Compound; Symmetry; System; Method; Remark; Result; observed
Hg2PbS4Zn; Pmm2; -; PBEsol; -; mean electron effective mass 0.26 m_e; -
TaRu7; P-6m2; -; SevenNet-0 (machine-learned potential); -; formation energy 0.00 eV/atom; -
IrRu2Si3; P4/mmm; -; LDA; -; formation energy -0.56 eV/atom; -
MgS2SeZn2; Imm2; -; PBEsol; without LO-TO splitting; highest zone-center phonon frequency 364 cm-1; -
HfO8Sr2Zr2; C2/m; -; HSE06+BSE; -; "binding energy of the lowest direct exciton 0.964 eV; energy of the lowest bright exciton 5.002 eV; refractive index at 589 nm with excitons 2.019"; -
Sr2AuO2Br; R-3m; -; SG4; -; mean electron effective mass 0.62 m_e; -
Be3Se4Zn; P-43m; at a pressure of 4 GPa; PET-OMAD-S (machine-learned potential); -; volume 17.3 Å³/atom; -
HgYOSe; C2; -; MACE-MPA-0 (machine-learned potential); doubtful; bulk modulus 31 GPa; -
VTiCN; I41md; -; SevenNet-l3i5 (machine-learned potential); -; bulk modulus 260 GPa; -
Zr2Fe2Al; Immm; -1.5% uniaxial strain along [100]; HSE06; -; volume 15.9 Å³/atom; -
Si3C; P3m1; at 12 GPa; LDA; -; calculated band gap 0.00 eV; -
zircon-type LuO4V; -; -; r2SCAN; -; volume 12.7 Å³/atom; volume 12.80 Å³/atom (298 K, diffraction)